- SrNi2As2 (space group I4/mmm), -1.2% biaxial strain in the (001) plane: PBE cell volume per atom 18.3 Å3/atom
- PtNi3GeSi3 (space group Pm), +2.4% biaxial strain in the (001) plane: MACE-MPA-0 (machine-learned potential) cell volume per atom 13.6 Å3/atom
- K2Zn3Te4 (space group P-43m), P = 1 GPa: PBEsol+D3(BJ) cell volume per atom 32.1 Å3/atom
- MgZnBr4 (space group Cmmm): SevenNet-0 (machine-learned potential) cell volume per atom 28.8 Å3/atom
- MgHfS3 (space group P4mm): PET-OMAD-S+D3(BJ) (machine-learned potential) cell volume per atom 23.8 Å3/atom
- Hf2VN3 (space group I4/mmm): PBE cell volume per atom 11.0 Å3/atom
- MnP-type NiGe, biaxially strained by -0.8% in the (001) plane: PBE cell volume per atom 13.6 Å3/atom; vs experimental value: unstrained NiGe (Pnma): volume = 13.40 Å³/atom (diffraction)
- CSi5 (space group P3m1): r²SCAN cell volume per atom 16.7 Å3/atom
- rocksalt ScN (space group Fm-3m), biaxially strained by +1% in the (001) plane: PBE cell volume per atom 11.7 Å3/atom; vs experimental value: unstrained ScN (Fm-3m): volume = 10.94 Å³/atom (diffraction)
- Al2TaNbO8 (space group Cm): MACE-MPA-0+D3(BJ) (machine-learned potential) cell volume per atom 12.1 Å3/atom
- HfSiO4 (space group Pmc21): MACE-MPA-0 (machine-learned potential) cell volume per atom 17.4 Å3/atom; vs experimental value: HfSiO4 (I41/amd): volume = 10.73 Å³/atom (diffraction)
- B2NP (space group R3m), biaxially strained by -2.4% in the (0001) plane: LDA cell volume per atom 8.2 Å3/atom
- NbTi2MoN4 (space group P4/mmm): PBEsol cell volume per atom 9.8 Å3/atom
- BaSrTi2O6 (space group Fm-3m): PET-OMat-S (machine-learned potential) cell volume per atom 12.7 Å3/atom
- Ba2TiZrO6 (space group P4/mmm): SevenNet-l3i5 (machine-learned potential) cell volume per atom 14.3 Å3/atom
- Mo2S3Se (space group P-6m2): PBE+D3(BJ) cell volume per atom 17.8 Å3/atom